We ran r²SCAN+D3(BJ) on YAlO₃ (space group Pnma) (+2.4% axial strain in the [100] direction) and found that its lowest optical-branch frequency at the BZ center (negative for an imaginary mode) is 133.9 1/cm, its average electronic part of the relative permittivity is 3.830 and its static refractive index n(0) averaged over directions is 1.957. As measured, unstrained YAlO3 (Pnma) has a refractive index of 1.95. As measured, unstrained YAlO3 (orthorhombic distorted perovskite (Pbnm), Pnma) has an electronic permittivity of 3.677 (single crystal, along a, 300 K, spectroscopic ellipsometry).
We ran PET-OMat-S (machine-learned potential) on Au₃In (space group I4/mmm) and found that its cell volume per atom is 18.9 Å^3/atom. As measured, Au3In (Pmmn) has a volume of 17.98 Å³/atom (diffraction).
When SrAu₂Al₂ (space group I4/mmm) is calculated with rev-vdW-DF2, the cell volume per atom is 21.6 Å^3/atom.
When HgPb2ICl3 (space group Cm) is calculated with r2SCAN, the conduction-band effective mass is 0.34 m_0.
We ran EV93 on In2AlGaSe6 (space group P1) and found that its theoretical Eg is 1.56 eV.
When InZn₂ (space group I4/mmm) is calculated with r2SCAN, the ρ0λ along c is 7.060 10⁻¹⁶ Ω m².
When MgRuRhSi (space group F4̄3m) is calculated with SCAN, the E_form is -0.69 eV/atom.
We ran PET-OMat-S (machine-learned potential) on ordered Hf₀.₅Ti₀.₅Ru (space group P4/mmm) and found that its E_form is -0.73 eV/atom.
When Cd₂HgBe₂Se₅ (space group R3m) is calculated with SevenNet-0+D3(BJ) (machine-learned potential), the E_form is -0.44 eV/atom.
When Y₂In₂AlN₅ (space group R3̄m) is calculated with HSE06, the theoretical minimum direct band gap is 2.688 eV.
We ran rigid-ion Morse (force field) on CaZrO3 (space group R3c) and found that its cell volume per atom is 13.3 Å^3/atom. In experiments on CaZrO3 (Pm-3m), the volume is 12.99 Å³/atom (diffraction).
When SrPb2Te3 (space group P-3m1) is calculated with HSE06, the theoretical minimum direct band gap is 1.727 eV.
When WTlOI₂Br₂ (space group C2/m) is calculated with PET-MAD-S 1.6 (machine-learned potential) (remark: doubtful: it includes the strain energy of another functional's geometry), the E_mix (ref. WTlOBr₄ and WTlOI₄, both C2/m) is 0.292 meV per atom.
When PbCO₂Cl (space group C2/m) is calculated with LDA, the theoretical Eg is 2.78 eV.
When ordered Mg₀.₅Zn₀.₅BeSe₁.₅S₀.₅ (space group Cm) is calculated with r²SCAN+D3(BJ)-ATM, the hole eff. mass (directional harmonic avg.) is 0.445 m_0, the frequency of the highest optical mode at Γ in the computed cell is 527.1 1/cm and the E_mix (ref. MgBe₂ZnSe₄ and MgBe₂ZnS₄, both P4̄2m) is 7.495 meV per atom.
We ran PBEsol on TiNbP₂ (space group P3̄m1) and found that its E_form is -1.11 eV/atom.
When Mg₃AuN (space group Pm3̄m) is calculated with rev-vdW-DF2, the cell volume per atom is 15.7 Å^3/atom.
We ran LDA on ω-Nb (space group P6/mmm) (+3% axial strain in the [11̄00] direction) and found that its cell volume per atom is 17.7 Å^3/atom. In experiments on unstrained Nb (Im-3m), the volume is 18.56 Å³/atom (diffraction).
We ran optPBE-vdW on ordered CrAl₀.₅Ga₀.₅S₃ (space group Cm) and found that its cell volume per atom is 19.9 Å^3/atom.
When Ba₂LiAuO₄ (space group P4/mmm) is calculated with PBEsol, the ρ is 7.223 g/cm^3, the mean nearest-neighbour distance is 2.215 Å, the cell length a is 5.814 Å, the cell length c is 3.690 Å and the average Li-site bond length (2 nearest neighbors) is 2.089 Å.
We ran DD-RSH-CAM on CaZrSi₂O₇ (space group C2) and found that its theoretical Eg is 8.81 eV.
We ran GW (G₀W₀@r²SCAN) on ZrTi₂Ni₃Si₃ (space group P3m1) (-1.5% (0001) biaxial strain) and found that its theoretical Eg is 1.28 eV.
When Bi3AsSe3Te3 (space group R3m) is calculated with rVV10, the cell volume per atom is 31.3 Å^3/atom.
We ran r²SCAN+D4 on Be2Si2PSb3 (space group C2) and found that its hole eff. mass (directional harmonic avg.) is 0.218 m_0.
When Mn₂CoSn (space group F4̄3m) ((111) in-plane biaxial strain of +2%, no out-of-plane cell relaxation) is calculated with AM05, the DOS near EF (about ±0.2 eV) is 1.187 states/eV per atom and the average electron speed at the Fermi level is 2.256 10⁵ m/s.
When BiSbIn₂O₆ (space group Pmn2₁) is calculated with r²SCAN+D4 (remark: doubtful), the hole eff. mass (directional harmonic avg.) is 3.471 m_0.
We ran PET-OMAD-S (machine-learned potential) on CaPd₅ (space group P6/mmm) and found that its cell volume per atom is 17.5 Å^3/atom. In the lab, CaPd5 (P6/mmm) shows a volume of 16.15 Å³/atom (diffraction).
When Bi₂Rh (space group C2/m) is calculated with r2SCAN, the cell length a is 4.748 Å, the unit-cell edge length b is 4.746 Å, the cell length c is 7.046 Å, the ρ is 11.56 g/cm^3, the mean nearest-neighbour distance is 2.894 Å and the average distance from Rh to its 8 nearest neighbors is 2.895 Å. In the lab, Bi2Rh (arsenopyrite, P21/c) shows a density of 11.86 g/cm³ (298 K).
We ran r2SCAN on BeZn₃Te₄ (space group P4̄m2) and found that its cell volume per atom is 27.0 Å^3/atom.
We ran LDA on ordered Ga₀.₂Al₀.₈P₀.₈As₀.₂ (space group R3m) and found that its E_form is -0.56 eV/atom.
We ran PBEsol on AlInN2 (space group P-4m2) (+3% uniaxial strain along [100], other dimensions held) (remark: doubtful) and found that its average electronic part of the relative permittivity is 6.695 and its static refractive index n(0) averaged over directions is 2.587.
We ran HSE06 on Na₂Ti₂O₅ (space group C2/m) and found that its theoretical Eg is 4.87 eV.